DFT results

* hexagonal Al<sub>2</sub>Pt<sub>3</sub>Hf<sub>3</sub> (P6<sub>3</sub>/mcm, No. 193): DFT (r2SCAN) density 13.90 g/cm³, energy above competing phases 44 meV/atom, cohesive energy 6.51 eV/atom, states at Fermi level 0.42 per eV per atom
* tetragonal TaSrBa<sub>2</sub>O<sub>6</sub> (I4/m, No. 87): hybrid DFT (HSE06) theoretical band gap 0.28 eV
* Rb2KUF6 (P21/c): DFT (r2SCAN) density 4.43 g/cm³, cohesive energy 4.64 eV/atom
* pseudowollastonite-type strontium metagermanate: G₀W₀@r²SCAN least direct gap by G0W0 from r2SCAN 6.48 eV, excess of the least direct gap over the band gap by G0W0 from r2SCAN 0.06 eV; vs expt.: SrGeO3 (cubic perovskite, Pm-3m): smallest direct gap = 3.5 eV
* monoclinic Cu<sub>2</sub>GdO<sub>4</sub> (C2/c, No. 15): DFT (r2SCAN) net moment 0.00 μB/atom
* orthorhombic Mn<sub>3</sub>RbO<sub>6</sub> (Cmcm, No. 63): DFT (r2SCAN) energy of formation -2.08 eV/atom
* Na2CuAs (Cmcm): hybrid DFT (HSE06) theoretical band gap 1.28 eV
* tetragonal CoRe<sub>4</sub>B (I422, No. 97): DFT (r2SCAN) net moment 0.00 μB/atom